DFT results

When GaSeBr7 (Pc) is calculated with rev-vdW-DF2, the volume is 33 Å³/atom. Experimentally, GaSeBr7 (Pc) has a volume of 33.69 Å³/atom (208 K, diffraction).

When PbSrSbBr (R3m) is calculated with rev-vdW-DF2, the elastic constant C13 is 15.65 GPa, the elastic constant C33 is 23.90 GPa, the elastic constant C44 is 13.75 GPa, the median energy of the optical transitions is 3.243 eV and the Poisson's ratio (Hill average) is 0.264.

We ran rev-vdW-DF2 on 1T-HfTe2 (ε_biax = -1.2% in the (0001) plane) and found that its theoretical band gap is 0.0 eV.

We ran DFT (r2SCAN) on LiAg2TlSe2 (P-3m1) and found that its mean electron mass is 0.07 m_e.

We ran hybrid DFT (HSE06) on pyrochlore Bi2Sn2O7 and found that its theoretical smallest direct gap is 4.242 eV.

When Ti2Mo2Ru (I4/mmm) is calculated with TPSS, the volume is 15 Å³/atom.

We ran DFT (r2SCAN) on Sn4Ge5Si5 (R3m) and found that its energy of formation is 0.1 eV/atom.

We ran MACE-MPA-0 (machine-learned potential) on Pb2SnNb3O9 (Cmmm) and found that its lowest optical phonon at the zone centre (negative if imaginary) is -33.32 cm⁻¹.

When RbInMo2O8 (P-3m1) is calculated with hybrid DFT (HSE06), the theoretical band gap is 5.8 eV.

When Ca8Ir (Fm-3m) is calculated with PET-OMat-S (machine-learned potential), the bulk modulus is 18 GPa.

We ran DFT (r2SCAN) on Fe3Co (Immm) and found that its energy of formation is -0.1 eV/atom.

When FePd3 (Pmmn) (parallel magnetic moments) is calculated with DFT (LDA), the volume is 14 Å³/atom.

We ran hybrid DFT (HSE06) on RbCuGe2 (P4_2/mmc) (remark: doubtful: two programs disagree under PBEsol) and found that its theoretical smallest direct gap is 1.194 eV.

We ran rVV10 on nevskite (BiSe) (sheared by +4.5% between the [11-20] and [0001] axes) and found that its energy relative to the unstrained cell is 4.769 meV/atom and its shear stress is 1.072 GPa.

We ran DFT (LDA) on ZnO (sheared by +0.75% between the [11-20] and [1-100] axes) and found that its mean electron mass is 0.15 m_e. When unstrained ZnO (wurtzite, P63mc) is measured, the electron mass is 0.28 m_e (isotropic).

We ran CHGNet 0.3.0 (machine-learned potential) on MgMoF6 (P-31c) (+1.6% biaxial strain in the (0001) plane) and found that its energy relative to the unstrained cell is 0.975 meV/atom and its mean in-plane stress, positive in tension is 0.671 GPa.

When CoAgAl6 (R-3) is calculated with hybrid DFT (HSE06), the density of states within about 0.2 eV of the Fermi level is 0.324 states/eV per atom.

We ran PET-OMat-S (machine-learned potential) on La2DyAg (I4/mmm) (remark: without LO-TO splitting) and found that its top optical phonon is 103 cm-1.

When Cs2NaNbOF5 (I4mm) (under uniaxial strain of +1% in the [110] direction) is calculated with DFT-PBEsol, the volume is 17 Å³/atom.

When C4F6 (R-3m) (external pressure of 4.5 GPa) is calculated with HSE06+D3 (remark: doubtful), the hole mass (harmonic mean over directions) is 4.877 m_e.

We ran DFT (r2SCAN) on Co5Cu4 (I4/mmm) and found that its net moment is 1.0 μB/atom.

We ran DFT-PBEsol on TiO2 (P3_121) (remark: doubtful) and found that its hole mass (harmonic mean over directions) is 1.692 m_e. Experimentally, TiO2 (anatase, I41/amd) has a hole mass of 0.8 m_e.

We ran PET-OMat-S (machine-learned potential) on CrFe5Cu2 (I4/mmm) and found that its volume is 12 Å³/atom.

We ran hybrid DFT (HSE06) on stannite-type Cu2ZnGeSe4 (ε_biax = -1% in the (100) plane) and found that its volume is 22 Å³/atom. When unstrained Cu2ZnGeSe4 (I-42m) is measured, the volume is 21.73 Å³/atom (diffraction).

When C4H6N4O3Se2 (P-1) (at the lattice parameters of C4H6N4O3S2) is calculated with r2SCAN+D3(BJ), the mean electron mass is 2.21 m_e.

When Fe2AuPdNi4 (P4/mmm) is calculated with BEEF-vdW, the density of states within about 0.2 eV of the Fermi level is 0.987 states/eV per atom, the spin polarisation near the Fermi level is -70.07 %, the largest spin moment on one atom is 3.028 μB, the magnetocrystalline anisotropy (positive for an easy axis) is -0.045 meV/atom, the magnetocrystalline anisotropy per volume (positive for an easy axis) is -0.600 MJ/m³ and the orbital moment of the most magnetic element is 0.062 μB.

When Sr2Nb2O7 (C2/m) is calculated with B1WC, the theoretical smallest direct gap is 5.701 eV. Experiment gives Sr2Nb2O7 (layered perovskite, Cmc21) a band gap of 3.87 eV (powder, UV-vis diffuse reflectance spectroscopy).

We ran TM on Sn3Te4 (R-3m) (ε_biax = +1.5% in the (0001) plane) and found that its density of states within about 0.2 eV of the Fermi level is 0.226 states/eV per atom.

We ran DFT (r2SCAN) on BaGa2P2O7 (R32) (on the lattice of BaGa2B2O7) (remark: doubtful: a control may not isolate what it is meant to, or may not be quite as described) and found that its mean electron mass is 2.30 m_e.

We ran mBEEF on Fe5Hg (Cmmm) and found that its density of states within about 0.2 eV of the Fermi level is 0.620 states/eV per atom, its spin polarisation near the Fermi level is -47.11 % and its largest spin moment on one atom is 2.824 μB.

We ran PET-OMat-S (machine-learned potential) on Pt2AuSn4 (R-3m) and found that its lowest optical phonon at the zone centre (negative if imaginary) is 41.20 cm⁻¹.

When C10H8I2N2Pt (C2/c) (at 1 GPa) is calculated with r2SCAN+D3(BJ), the theoretical smallest direct gap is 1.754 eV.